PET-OMAD-S+D3(BJ) (machine-learned potential) gives alpha-quartz SiO2 in P3221 (+2% biaxial strain in the (0001) plane) a volume of 12.8 Å³ per atom. When unstrained SiO2 (P3121) is measured, the volume is 12.56 Å³/atom (diffraction).
PBE predicts that europium(II) carbonate in #160 (cell parameters taken from BaCO₃) (remark: without LO-TO splitting) has a top optical phonon of 1341 cm⁻¹.
MACE-MPA-0 (machine-learned potential) predicts that KCo₂In₉ in #191 (-1.5% (101̄0) biaxial strain) has an energy relative to the unstrained cell of 2.247 meV/atom and a mean in-plane stress, positive in tension of -1.002 GPa.
LDA predicts that stannite copper cadmium germanium selenide in #121 (-3.6% (001) biaxial strain) has an energy relative to the unstrained cell of 14.91 meV/atom and a mean in-plane stress, positive in tension of -3.067 GPa.
PBE gives KNaH₂Te₂ in #6 (+2.4% uniaxial strain parallel to [010]) a mean electron mass of 0.32 electron masses.
PBE gives rock-salt hafnium nitride a density of states at the Fermi level of 0.315 states/eV per atom and a mean Fermi velocity of 10.64 10⁵ m/s.
r²SCAN0 predicts that ScInN₂ in #166 (+3.6% (0001) biaxial strain) has a theoretical smallest direct gap of 4.094 eV.
HSE06 gives Al₂PAs in #115 a theoretical smallest direct gap of 2.148 eV.
PBE predicts that Pb₅S₄Se in #166 (+0.8% uniaxial strain parallel to [11̄00]) has an energy relative to the unstrained cell of 0.316 meV/atom and a uniaxial stress, positive in tension of 0.482 GPa.
PBE predicts that Fe₃Ni₈Si₅ in #221 has a net moment of 0.54 μB per atom.
LDA predicts that ThCr2Si2-type LaPd₂As₂ (-1% (001) biaxial strain) has a density of states within about 0.2 eV of the Fermi level of 0.314 states/eV per atom, an energy relative to the unstrained cell of 1.490 meV/atom and a mean in-plane stress, positive in tension of -1.326 GPa.
r2SCAN predicts that TaWN₂ in #25 (ordered Pmm2 structure with 33% unlike-atom pairs) has a density of states within about 0.4 eV of the Fermi level of 0.367 states/eV per atom.
HSE06 predicts that Ge5Si3 in P3m1 (-2.4% uniaxial strain along [0001]) has a theoretical band gap of 0.68 eV.
MACE-MPA-0 (machine-learned potential) gives V₂SiN₂S₂ in #187 (-0.8% (0001) biaxial strain) an energy relative to the unstrained cell of 1.761 meV/atom and a mean in-plane stress, positive in tension of -3.093 GPa.
r2SCAN gives TaSi₂CGe₂ in #156 (remark: doubtful: it includes the strain energy of another functional's geometry) an energy of formation of 0.27 eV per atom.
PET-OMAD-S (machine-learned potential) predicts that AlGa₃O₆ in #8 (+2% (010) biaxial strain) has a volume of 10.5 Å³ per atom.
PBEsol gives Ba₃Ti₂NbO₉ in #65 an energy of formation of -3.12 eV per atom.
SevenNet-l3i5 (machine-learned potential) predicts that Ba2HfReO6 in P4/mmm (remark: without LO-TO splitting) has a top optical phonon of 582 cm⁻¹.
PBE gives CaInAs in #194 a bulk modulus of 39 GPa.
PBEsol predicts that ZrTi₃Si₂Ge₂ in #25 has an energy of formation of -0.56 eV per atom.
PBEsol gives Pb₂HfSnO₆ in #87 a volume of 13.5 Å³ per atom.
PBE predicts that SrPbGe₂O₆ in #123 (+1.5% uniaxial strain parallel to [001]) has a density of states within about 0.2 eV of the Fermi level of 0.013 states/eV per atom.
GW (G0W0 from PBE) predicts that wurtzite AlAs in P63mc has a theoretical smallest direct gap of 2.453 eV. Measurements on AlAs (F-43m) find a smallest direct gap of 3.02 eV.
PW91 predicts that WTi₂VO₈ in #47 (-0.5% uniaxial strain parallel to [100]) has a theoretical band gap of 0.00 eV.